Calculated properties

PBE run on (110)-oriented RuFe2Ni surface in P4/mmm, film 4.2 angstroms in thickness (remark: doubtful: the cells may differ in a second way, such as a distortion that only some of them made, so their differences needn't come from the stated change) finished: mean density of states in a window of roughly ±0.2 eV centred on EF = 1.474 states/eV per atom, near-EF spin polarization = -12.50 %, largest local spin magnetic moment μ_spin = 2.842 μB
PBEsol run on AlBP2, silicon-for-aluminum substitution in a sheet, 1/8 substitution finished: electron affinity (EA) = 3.80 eV
PBEsol run on InAlGa2As3Sb in Cm finished: average volume per atom = 25.5 Å^3/atom
vdW-DF-C09 run on rock-salt TaC in Fm-3m, (110) surface, 7.9 Å film finished: work function Φ = 3.94 eV [expt.: TaC (Fm-3m): work function 3.8 eV]
r2SCAN run on MgZnO2 in P-6m2, N substituting for O (next to 3 Mg and 2 Zn), 6.25% N finished: calculated maximum gap around the Fermi energy = 0.949 eV, calculated highest occupied to lowest unoccupied eigenvalue gap = 0.373 eV [expt.: MgZnO2 (alloy, P63mc): band gap 4.5 eV (film)]
PBEsol run on MgZnTe2 in P3m1, (11-20) surface, 4.4 Å film finished: electron affinity (EA) = 3.02 eV
HSE06@PBE run on boron oxide in R-3c, freestanding sheet, 2-layer finished: calculated smallest direct gap = 7.471 eV
optB88-vdW run on Sn2GeSi11C2 in Cm (remark: doubtful: it includes the strain energy of another functional's geometry) finished: E_form = 0.36 eV per atom
PBEsol run on InGaAl2Sb4 in P222 finished: mean density of states in a window of roughly ±0.4 eV centred on EF = 0.377 states/eV per atom
PBE run on TiVSi4 in P21/m finished: a = 6.866 Å, cell parameter along the b axis = 3.570 Å, c = 6.985 Å, ρ_calc = 4.234 g/cm3, average nearest-neighbor distance = 2.486 Å, lattice parameter β (conventional cell) = 104.7 °
r2SCAN run on (111)-oriented L12 NbZn3 surface in Pm-3m, film 9.1 angstroms in thickness finished: mean density of states in a window of roughly ±0.2 eV centred on EF = 0.616 states/eV per atom
r2SCAN run on PtNi3Si4 in Pmc2_1, neutral platinum self-interstitial, 32-atom supercell finished: mean density of states in a window of roughly ±0.4 eV centred on EF = 0.273 states/eV per atom